DFT results

compound  symmetry  case  expt.  theory  remark  result
monoclinic ordered Cd0.8Hg0.2S0.4Te0.6  Cm, No. 8  biaxially strained by -2% in the (100) plane  -  PBE  -  lattice parameter a 14.96 Å; lattice parameter b 4.413 Å; lattice parameter c 10.78 Å; crystal density 5.810 g/cm^3; average nearest-neighbour interatomic distance 2.648 Å; shortest Hg–neighbor distance in the first coordination shell 2.644 Å
FeCo3  Pmmm  -  -  WC  -  heat of formation 0.0 eV/atom
rock-salt ScN  Fm-3m  +1.6% biaxial strain in the (001) plane  -  PBEsol  -  N(E) within ~0.2 eV of EF 0.029 states/eV per atom; strain energy Es 7.765 meV/atom; mean in-plane stress σ∥ (positive = tensile) 6.931 GPa
SiGe  P-3m1  +2.4% biaxial strain in the (11-20) plane  Si0.5Ge0.5 (diamond-type random alloy, Fd-3m): highest zone-centre phonon = 490 cm⁻¹ (film, 300 K, Raman scattering)  Tersoff (force field)  without LO-TO splitting  maximum zone-center phonon frequency (no LO-TO splitting) 491 cm⁻¹